{"compound": "Na4CaCS", "space_group": "P-6m2", "method": "DFT (LDA)", "DOS within ~0.4 eV of EF [states/eV per atom]": 0.148}
{"compound": "Mg4S3Te", "space_group": "P3m1", "system": "(11-20) surface, 10.4 Å film", "method": "DFT-PBEsol", "electron affinity χ [eV]": 3.25}
{"compound": "ZnSiN2(11-20) surface", "space_group": "P3m1", "system": "film 4.6 angstroms in thickness", "method": "DFT-PBE", "electron affinity χ [eV]": 4.45}
{"compound": "cubic Mg2Sn(111) surface", "system": "film 3.9 angstroms in thickness", "method": "DFT-PBEsol", "nearest-neighbor distance averaged over all atoms [Å]": 2.860, "film thickness t from the outermost nuclear positions [Å]": 1.554, "minimum interatomic distance [Å]": 2.860}
{"compound": "TaSiC2", "space_group": "P63mc", "system": "neutral carbon self-interstitial, 32-atom supercell", "method": "DFT-PBE", "DOS within ~0.4 eV of EF [states/eV per atom]": 0.353}
{"compound": "Mo3ReTe8", "space_group": "Pmm2", "system": "neutral molybdenum vacancy (site 3 of 3), 24-atom supercell", "method": "optB88-vdW", "DOS within ~0.4 eV of EF [states/eV per atom]": 0.500}
{"compound": "Ba6SiGeI4", "space_group": "Fdd2", "system": "(010) surface, 3.6 Å film", "method": "HSE06@PBE", "electron affinity χ [eV]": 1.84}
{"compound": "K2Li2HfTiN4", "space_group": "I-42m", "method": "DFT-PBE", "highest phonon frequency at q = 0 for the cell used in the calculation [1/cm]": 731.7, "ΔE_mix vs. P-4m2 KLiTiN2 and P-4m2 KLiHfN2 [meV atom⁻¹]": 6.604, "directionally averaged hole effective mass (harmonic mean) [m_e]": 1.033, "VRH shear modulus G [GPa]": 25.26, "polycrystalline Young's modulus (Hill) [GPa]": 66.77, "VRH Poisson's ratio": 0.322}
{"compound": "CaMnZn2", "space_group": "P4/nmm", "method": "MACE-MPA-0 (machine-learned potential)", "remark": "doubtful: it relaxed to a cell whose proportions differ from the given one's by over 8%", "elastic modulus C44 [GPa]": 2.27, "VRH Poisson's ratio": 0.443}
{"compound": "FeNiB2", "space_group": "Pmc21", "system": "(010) surface, 11.7 Å film", "method": "DFT-PBEsol", "remark": "doubtful", "work function Φ [eV]": 5.24}
{"compound": "RhCo", "space_group": "R-3m", "system": "Ni substituting for Co, 1 in 16", "method": "DFT-PBEsol", "substitution energy E_sub [eV]": -0.09}
{"compound": "In2CS", "space_group": "P3m1", "method": "DFT-PBEsol", "lowest Γ-point phonon frequency excluding acoustic modes (imaginary reported as negative) [1/cm]": 65.06}
{"compound": "ZrTiGe2Si2", "space_group": "C2", "method": "DFT-r2SCAN", "DOS within ~0.4 eV of EF [states/eV per atom]": 0.329}
{"compound": "Al3InO6", "space_group": "R3", "method": "SevenNet-l3i5 (machine-learned potential)", "formation enthalpy [eV/atom]": -2.60}
{"compound": "Sc5InN6", "space_group": "C2/m", "method": "DFT (LDA)", "formation enthalpy [eV/atom]": -2.17}
{"compound": "Bi3Se4", "space_group": "R-3m", "method": "PBE+D3(BJ)", "formation enthalpy [eV/atom]": -0.33, "experimental value": "formation enthalpy = -204.5 kJ/mol (powder, 298 K, EMF of concentration cells)"}
{"compound": "6R-PbI2", "space_group": "R-3m", "method": "revPBE+D3(BJ)", "formation enthalpy [eV/atom]": -0.98, "experimental value": "PbI2 (CdI2 type, P-3m1): formation enthalpy = -41.85 kcal/mol (298 K)"}
{"compound": "InBr", "space_group": "Cmcm", "system": "cadmium atom occupying an indium lattice site, sublattice concentration 1/12", "method": "HSEsol", "theoretical E_gap (HOMO-LUMO) [eV]": 0.575, "total magnetization of the cell [Bohr magnetons]": 1, "largest local spin magnetic moment μ_spin [Bohr magnetons]": 0.244}
{"compound": "ZrSn3S8", "space_group": "P2/m", "system": "two-dimensional crystal, layer count 1", "method": "PET-OMat-S+D3(BJ) (machine-learned potential)", "formation enthalpy [eV/atom]": -0.72}
{"compound": "MgIn2N2", "space_group": "R-3m", "system": "(11-20) surface, 5.0 Å film", "method": "DFT-PBE", "work function Φ [eV]": 4.18}
{"compound": "HfGeSi4N8", "space_group": "Pm", "method": "MACE-MPA-0 (machine-learned potential)", "V/N [Å^3/atom]": 11.9}
{"compound": "ferroelectric LiTaO3", "space_group": "R3c", "method": "PET-OMat-S (machine-learned potential)", "V/N [Å^3/atom]": 10.8, "experimental value": "volume = 10.57 Å³/atom (293 K, diffraction)"}
{"compound": "Rb4PdPtCl8", "space_group": "I4/mmm", "method": "DFT-PBEsol", "theoretical band gap [eV]": 1.55}
{"compound": "AlB3N4(11-20) surface", "space_group": "P3m1", "system": "film 5.4 angstroms in thickness", "method": "revPBE+D3(BJ)", "theoretical minimum vertical band gap [eV]": 2.611}